Simulation summary

formula & symmetry & system & functional & remark & result & experiment \\
\hline
YZnIn & Imma, no. 74 & -3% uniaxial strain along [010] & GGA-PBEsol & - & density of states within about 0.2 eV of the Fermi level 0.858 states/eV per atom & - \\
Sc$_{3}$In$_{2}$Al$_{3}$N$_{8}$ & Cm, no. 8 & +2.25% biaxial strain in the (010) plane & GGA-PBE & - & longest distance from In to its first shell of neighbours 2.422 Å; strain normal to the (010) plane -1.918 % & - \\
Fe$_{5}$Co$_{6}$Pt$_{2}$Ni & P4mm, no. 99 & - & PET-OMat-S (machine-learned potential) & without LO-TO splitting & top optical phonon 279 cm-1 & - \\
Ta$_{2}$Mo$_{2}$S$_{7}$Se & P3m1, no. 156 & - & PBE+D3(BJ) & - & volume 18.4 Å³/atom & - \\
tin diiodide & - & atomically thin sheet, on the lattice of PbI2 & HSE & - & electron affinity 3.73 eV & - \\
ScAl$_{3}$B$_{2}$N$_{6}$ & P3m1, no. 156 & - & GW (G₀W₀@PBE) & - & theoretical band gap 3.92 eV & - \\
Ni$_{2}$GeSi & P2$_{1}$, no. 4 & -1.2% biaxial strain in the (001) plane & MACE-MPA-0 (machine-learned potential) & - & energy relative to the unstrained cell 1.934 meV/atom; mean in-plane stress, positive in tension -2.120 GPa & - \\
KLaNb$_{2}$O$_{6}$ & P4/mmm, no. 123 & +3.6% shear strain between [001] and [100] & GGA-PBE & - & density of states within about 0.2 eV of the Fermi level 0.297 states/eV per atom; energy relative to the unstrained cell 3.343 meV/atom; shear stress 2.261 GPa & - \\
Ti$_{3}$Nb$_{2}$Al$_{11}$ & P4mm, no. 99 & - & GGA-PBEsol & - & energy of formation -0.40 eV/atom & - \\
Mg$_{4}$CdO$_{5}$ & I4/mmm, no. 139 & - & PW91 & - & mean electron mass 0.32 m_e & - \\
AuCr$_{2}$GaO$_{4}$ & C2/m, no. 12 & -2% biaxial strain in the (001) plane & GGA-PBEsol & not the ground state & net moment 0.72 μB/atom & - \\
cesium hexachlorostannate(IV) & Fm-3m, no. 225 & - & LDA & - & volume 27.6 Å³/atom & volume = 30.78 Å³/atom (diffraction) \\
Hg$_{6}$S$_{4}$SeTe & P3m1, no. 156 & - & PBEsol+D3(BJ) & doubtful: it includes the strain energy of another functional's geometry & energy of formation -0.19 eV/atom & - \\
VSn$_{3}$S$_{7}$Se & P3m1, no. 156 & - & LDA & - & density of states within about 0.4 eV of the Fermi level 0.305 states/eV per atom; spin polarisation near the Fermi level 68.33 %; largest spin moment on one atom 1.499 μB & - \\
B20 NiSi & P213 & -1% uniaxial strain along [001] & GGA-PBE & - & volume 11.5 Å³/atom & unstrained NiSi (Pnma): volume = 12.15 Å³/atom (diffraction) \\
Mo$_{2}$S$_{3}$Se & - & atomically thin sheet & HSE & - & theoretical smallest direct gap 2.148 eV & - \\